- MoCl$_{3}$ (space group Pm$\bar{3}$m, no. 221): DFT-r2SCAN cell volume per atom 27.2 Å3/atom; vs lab value: MoCl3 (C2/c): volume 22.32 Å³/atom (diffraction)
- C$_{5}$F$_{3}$BrOS (space group P2$_{1}$/c, no. 14): rVV10 (remark: doubtful: it relaxed to a cell whose proportions differ from the given one's by over 8%) reciprocal of the direction-averaged inverse hole effective mass 3.334 m_e, arithmetic mean of the Voigt and Reuss shear moduli 3.79 GPa, modulus of elasticity (Hill average) 10.28 GPa, VRH Poisson's ratio 0.357
- AlB2-type NbB2 (space group P6/mmm): DFT (LDA) near-Fermi-level density of states (DOS, window half-width ≈ 0.2 eV) 0.329 states/eV per atom, average v$_{F}$ 8.341 10⁵ m/s
- Ti$_{6}$In$_{2}$N (space group P$\bar{3}$m1, no. 164): DFT-HSE06 cell volume per atom 16.1 Å3/atom
- InB3AsPSb2 (space group I212121): DFT-HSE06 calculated band gap E$_{g}$ 0.59 eV
- Ga$_{4}$Al$_{3}$As$_{7}$ (space group R3, no. 146), under 6 GPa: B3LYP (remark: doubtful: the result may owe much to the strain of another method's geometry) calculated band gap E$_{g}$ 2.61 eV
- Cu3InS6 (space group Cmmm): PBEsol+DMFT largest persistent d-electron local moment in the paramagnet 0.028 Bohr magnetons, highest instantaneous on-site magnetic moment of the d electrons 0.516 Bohr magnetons, quasiparticle mass renormalization 1.012
- RuNiPtTi (space group F$\bar{4}$3m, no. 216): DFT-r2SCAN near-Fermi-level density of states (DOS, window half-width ≈ 0.2 eV) 0.975 states/eV per atom, average v$_{F}$ 2.295 10⁵ m/s, near-E$_{F}$ spin polarization -43.31 %, maximum local spin moment 1.265 Bohr magnetons
- Ir$_{5}$CuAl$_{4}$ (space group P4/mmm, no. 123): PET-OMat-S (machine-learned potential) cell volume per atom 13.6 Å3/atom
- NbW2S2Se4 (space group P3m1): BEEF-vdW formation energy from the elements -0.69 eV/atom
- KMnVF$_{6}$ (space group P312, no. 149), (0001)-plane biaxial strain: -3%, cell clamped out of plane: HLE16 maximum local spin moment 4.726 Bohr magnetons
- YAgO$_{2}$ (space group R$\bar{3}$m, no. 166): DFT-r2SCAN cell volume per atom 16.5 Å3/atom